With optB88-vdW, we obtain for RbSbTe2 in #166 a calculated widest gap near the Fermi level of 0.740 eV and a calculated gap between filled and empty levels of 0.740 eV.
Calculations on a neutral O vacancy in CaPdO3 in P6322 (30-atom cell) with HSE06 hybrid DFT yield a calculated widest gap near the Fermi level of 1.595 eV and a calculated gap between filled and empty levels of 1.595 eV.
Calculations on K2NaAg3C6N6 in #162 with AM05 yield a calculated widest gap near the Fermi level of 2.480 eV and a calculated gap between filled and empty levels of 2.480 eV.
With LDA (VWN), we obtain for Cu substituting for Zr in c-Zr3N4 in I-43d (16.7% Cu) a calculated widest gap near the Fermi level of 0.722 eV and a calculated gap between filled and empty levels of 0.000 eV. In the lab, undoped Zr3N4 (cubic (c-Zr3N4), I-43d) shows a band gap of 1.6 eV.
Calculations on Zn_{Cd}^× (site 1 of 4) in Cd4HgZn3Se8 in #156 (48-atom cell) with HSE12 yield a calculated widest gap near the Fermi level of 1.428 eV and a calculated gap between filled and empty levels of 1.428 eV.
Calculations on CrVO4-type PVO4 with r²SCANh (remark: not the ground state) yield a calculated widest gap near the Fermi level of 2.031 eV, a calculated gap between filled and empty levels of 2.031 eV and a largest spin moment on one atom of 1.888 μB. In experiments on it, the ordered moment is 0.8 μB (for V, 2 K, neutron powder diffraction).
With DD-RSH-CAM, we obtain for hexagonal YGaO3 in P63cm a calculated widest gap near the Fermi level of 6.211 eV and a calculated gap between filled and empty levels of 6.211 eV.
Calculations on As_{i}^× in InGa7P7As in #8 (32-atom cell) with r2SCAN meta-GGA yield a calculated widest gap near the Fermi level of 0.797 eV and a calculated gap between filled and empty levels of 0.116 eV.
With HSE06 hybrid DFT, we obtain for Ge substituting for P in AgZnPS4 in I-4 (1 in 5) a calculated widest gap near the Fermi level of 3.527 eV and a calculated gap between filled and empty levels of 0.000 eV. In experiments on undoped AgZnPS4 (Pna21), the band gap is 2.76 eV (powder, optical gap).
With r2SCAN meta-GGA, we obtain for In_{Ga}^× (site 1 of 2) in In2GaAs3 in #6 (24-atom cell) a calculated widest gap near the Fermi level of 0.252 eV and a calculated gap between filled and empty levels of 0.252 eV.
Calculations on a neutral O interstitial in K2ZnF4 in I4/mmm (35-atom cell) with HSE06 hybrid DFT yield a calculated widest gap near the Fermi level of 6.052 eV and a calculated gap between filled and empty levels of 6.052 eV.
With HSE06+D3(BJ), we obtain for V_{I}^× (site 2 of 2) in I (iodine) in #63 (32-atom cell) (remark: doubtful: the k-mesh, or the interpolation on it, may be too coarse) a calculated widest gap near the Fermi level of 1.882 eV. In the lab, undoped I2 (orthorhombic) shows a band gap of 1.3 eV (approximate value).